First-principles data

PET-OMat-S (machine-learned potential) run on Ti-Fe-Co-Ir compound Ti8Fe6CoIr [I4/mmm] finished: mean atomic volume = 13 Å^3/atom
r2SCAN meta-GGA run on La-Ag-In-Ga compound LaAgInGa2 [Imm2], lattice fixed to that of LaCuInGa2 finished: nearest-neighbor distance averaged over all atoms = 2.668 Å, average Ag-site bond length (5 nearest neighbors) = 2.580 Å
SevenNet-0 (machine-learned potential) run on GeNi2Pd3Si4 [Amm2] (remark: doubtful: it relaxed to a cell whose proportions differ from the given one's by over 8%; without LO-TO splitting) finished: maximum zone-center phonon frequency (no LO-TO splitting) = 417 cm⁻¹
r2SCAN meta-GGA run on Ag2AlCl6FeI2 [P1], non-spin-polarized finished: lattice parameter along the a axis = 5.885 Å, unit-cell parameter b = 6.012 Å, lattice constant c = 20.76 Å, volumetric mass density = 3.484 g/cm³, nearest-neighbor distance averaged over all atoms = 2.273 Å
HSE06 hybrid DFT run on Cs3FH2 [Immm] finished: calculated bandgap energy = 3.8 eV
r2SCAN meta-GGA run on Mn-Au-Ag compound MnAu6Ag2 [C2/m], +1.2% (100) biaxial strain finished: net magnetic moment μ = 0.5 μB per atom
r2SCAN+rVV10 run on O6Sb2Sn [C2/c] finished: reflectance at 589 nm = 21.17 %, index of refraction n for 589 nm light = 2.572, extinction coefficient at 589 nm = 0.540, index of refraction n for 193 nm light = 1.962, extinction coefficient at 193 nm = 1.075
r2SCAN meta-GGA run on strontium ruthenium oxide (SrRuO3) [Imma], +2% (010) biaxial strain finished: density of states N(E) averaged over approximately EF ± 0.2 eV = 0.270 states/eV per atom, spin polarization near the Fermi level = -89.82 %, largest single-site spin moment (m_max) = 1.438 Bohr magnetons, mean in-plane normal stress in the tension-positive convention = 7.306 GPa [observed: unstrained SrRuO3 (perovskite, Pnma): ordered moment 1.4 μB (for Ru, neutron diffraction)]
r2SCAN-L run on N2TeZr2 [P-3m1], +1.5% [11-20] uniaxial strain, lateral dimensions fixed finished: density of states N(E) averaged over approximately EF ± 0.2 eV = 0.115 states/eV per atom
HSE06+D3(BJ) run on C3H6N2S [P21/c], at 0.5 GPa finished: mean atomic volume = 9 Å^3/atom [observed: C3H6N2S (P21/c) at ambient pressure: volume 9.55 Å³/atom (120 K, diffraction)]
HSE06 hybrid DFT run on Al4InNP4 [Imm2] finished: calculated bandgap energy = 1.8 eV
DFT (PBEsol) run on Cu4CoSn2S7 [C2] (remark: not the ground state) finished: net magnetic moment μ = 0.2 μB per atom
PET-MAD-S 1.6 (machine-learned potential) run on Mg2Ga2Sn3 [P-1] (remark: doubtful) finished: enthalpy of formation = 0.0 eV per atom
SevenNet-0 (machine-learned potential) run on Cr2GaC MAX phase [P63/mmc] finished: enthalpy of formation = -0.2 eV per atom
WC run on Fe [Fm-3m] (remark: doubtful: differences from other cells or methods may come from unequal k-meshes, smearings or other settings) finished: largest single-site spin moment (m_max) = 0.362 Bohr magnetons [observed: Fe (γ, Fm-3m): ordered moment 0.7 μB (for Fe, neutron diffraction)]
HSE06 hybrid DFT run on B3In4N6P [R3m] finished: calculated bandgap energy = 0.4 eV